Formula, Space group, Case, measured, Theory, V/N [Å³/atom]
Mg2Zn2S3Se, Cm, 4 + 4 superlattice, -, PBE, 22.4
BaSrPt2P2, "P-3m1, No. 164", -, -, PBE, 23.7
HgAlGaS4, "P2, No. 3", 2/2 SL, -, PBEsol, 22.2
WGeSi, I4mm, -, -, LDA, 14.0
CoPtCu, Imm2, -, -, PET-OMat-S (machine-learned potential), 13.0
InGa2AlP4, "Pm, No. 6", -, -, PBEsol, 21.4
Ni3Sn2BiSb, Cm, 1 + 1 superlattice, -, PBEsol, 18.4
chalcopyrite AgInSe2, I-42d, -, volume 27.00 Å³/atom (diffraction), SevenNet-0 (machine-learned potential), 29.1
WN, P63/mmc, -, WN (P-6m2): volume 10.23 Å³/atom (diffraction), PBE, 10.2
Janus SnSSe, P3m1, -, -, PET-MAD-S 1.6+D3(BJ) (machine-learned potential), 24.4
SbNbCS, "Imm2, No. 44", -, -, PBEsol, 16.6
AgPd, P3m1, 4 + 4 superlattice, -, PBE, 16.5